Computed values

Calculations on CoPd3 intermetallic [R-3m, rhombohedral] (P = 5 GPa) with MEAM (force field) yield an average volume per atom of 13.6 A^3/atom.

With HSE06, we obtain for PdNiSn intermetallic [P-62m, hexagonal] an average volume per atom of 15.5 A^3/atom.

Calculations on AgCdGaTe2Se [Cc, monoclinic] (+3% biaxial strain parallel to (100)) with MACE-MPA-0 (machine-learned potential) yield an average volume per atom of 32.4 A^3/atom.

Calculations on Ga7P2As4Sb [R3m, rhombohedral] with PBEsol yield an average volume per atom of 22.7 A^3/atom.

Calculations on In4GaAlP6 (indium gallium aluminum phosphide) [Cm, monoclinic] with r2SCAN yield an average volume per atom of 23.8 A^3/atom.

Calculations on CuAg5As2S8 [C2, monoclinic] (P = 1 GPa) with PBEsol yield an average volume per atom of 20.8 A^3/atom.

With PBEsol, we obtain for Al3Mo5 intermetallic [Imm2, orthorhombic] an average volume per atom of 15.0 A^3/atom.

With r2SCAN-L, we obtain for Nb6FeSb2 (niobium iron antimonide) [P-62m, hexagonal] an average volume per atom of 18.2 A^3/atom.

With rev-vdW-DF2, we obtain for C2F4 [P21/c] (at 2 GPa) an average volume per atom of 11.1 A^3/atom.

With MACE-MPA-0 (machine-learned potential), we obtain for LaIr2Zn2 intermetallic [I4/mmm, tetragonal] an average volume per atom of 19.3 A^3/atom.

With PBEsol, we obtain for Fr2HfH6 [P-3m1] an average volume per atom of 19.2 A^3/atom.

Calculations on SnGeO3 [P21/c, monoclinic] with r2SCAN+rVV10 yield an average volume per atom of 17.3 A^3/atom.

With PBEsol, we obtain for Mg4Mo2N (magnesium molybdenum nitride) [I4/mmm, tetragonal] an average volume per atom of 17.2 A^3/atom.

Calculations on Tl2NbO3F [I4mm] with SevenNet-0 (machine-learned potential) yield an average volume per atom of 17.9 A^3/atom.

With PET-OMat-S (machine-learned potential), we obtain for Sn4GaS8 (tin gallium sulfide) [F-43m, cubic] an average volume per atom of 24.6 A^3/atom.

With PET-OMat-S (machine-learned potential), we obtain for AlB2-type ZrB2 [P6/mmm] (-1% uniaxial strain along [1-100]) an average volume per atom of 10.2 A^3/atom. Measurements on unstrained ZrB2 (P6/mmm) find a volume of 10.18 Å³/atom (diffraction).

With PET-OMat-S (machine-learned potential), we obtain for Hf3Nb4N7 (hafnium niobium nitride) [R-3m, rhombohedral] (P = 6 GPa) an average volume per atom of 11.1 A^3/atom.

With WC, we obtain for Ca3SO6 [R-3, rhombohedral] an average volume per atom of 11.2 A^3/atom.

Calculations on Pd5AuSb (palladium gold antimonide) [P4/mmm, tetragonal] with WC yield an average volume per atom of 16.9 A^3/atom.

Calculations on LiScTaCoCu2Al3 [Pm, monoclinic] with BEEF-vdW yield an average volume per atom of 15.4 A^3/atom.

Calculations on RbSrCl3 (rubidium strontium chloride) [R-3, rhombohedral] with HSE06 yield an average volume per atom of 36.9 A^3/atom.

With r2SCAN+D3(BJ), we obtain for Ta2WPtSe8 (tantalum tungsten platinum selenide) [P-6m2, hexagonal] an average volume per atom of 21.5 A^3/atom.

Calculations on Zr4Au4AlGa3 [P-43m] (+2% uniaxial strain along [001]) with PBEsol yield an average volume per atom of 20.3 A^3/atom.

With AM05, we obtain for AgCu2Cl4 [P-42m] (at 1 GPa) an average volume per atom of 22.5 A^3/atom.

Calculations on Pb3Sn2SSe4 [R3m, rhombohedral] with MACE-MPA-0 (machine-learned potential) yield an average volume per atom of 28.6 A^3/atom.

Calculations on rhombohedral Ba2BiTaO6 (P = 9 GPa) with CHGNet 0.3.0 (machine-learned potential) yield an average volume per atom of 15.2 A^3/atom.

Calculations on Cu2SiSe3 [Cc] with r2SCAN yield an average volume per atom of 20.7 A^3/atom.

With PBEsol, we obtain for TlSiP [R3m, rhombohedral] an average volume per atom of 24.4 A^3/atom.

With r2SCAN, we obtain for Mn13Co2 intermetallic [C2/m, monoclinic] (remark: doubtful) an average volume per atom of 13.6 A^3/atom.

Calculations on Cs3RbNa2BiAs [P3m1, trigonal] with MACE-MPA-0 (machine-learned potential) yield an average volume per atom of 45.3 A^3/atom.

Calculations on HfTiCl6 (hafnium titanium chloride) [Fm-3m, cubic] with SevenNet-l3i5 (machine-learned potential) yield an average volume per atom of 30.2 A^3/atom.

Calculations on PtCo3Ga4 intermetallic [R3, rhombohedral] (ferromagnetic (0001) planes stacked antiferromagnetically) with r2SCAN yield an average volume per atom of 13.2 A^3/atom.